Simulation summary

formula, space group, system, method, remark, result, experiment
Cu3Au-type MnPt3, -, "(1 1 1)-oriented surface, 11.2-Å-thick slab", r2SCAN, doubtful: it includes the strain energy of another functional's geometry, surface energy 1.77 J m⁻², -
zincblende CdS, -, -, PBE, doubtful: it includes the strain energy of another functional's geometry, formation energy -0.62 eV per atom, "formation enthalpy = -148 kJ/mol (give or take 0.022, at 298 K, by oxide melt solution calorimetry)"
ordered Sc0.8In0.2N, I4/m, -, PBE, -, bulk elastic modulus 190 GPa, -
ordered PbS0.25Se0.75, C2/m, -, HSE06, -, computed bandgap 0.83 eV, -
MgAl2, Fd-3m, "neutral aluminum vacancy defect (VAl), 48 atoms per supercell", PBEsol, -, DOS near E_F (about ±0.4 eV) 0.435 states/eV per atom, -
HfTaNbC3, Imm2, -, PBEsol, -, DOS near E_F (about ±0.2 eV) 0.294 states/eV per atom, -
1T'-MoTe2, -, -, LDA, -, DOS near E_F (about ±0.4 eV) 0.380 states/eV per atom, -
WSiGe, Pmmn, -, PBE, -, DOS near E_F (about ±0.4 eV) 0.218 states/eV per atom, -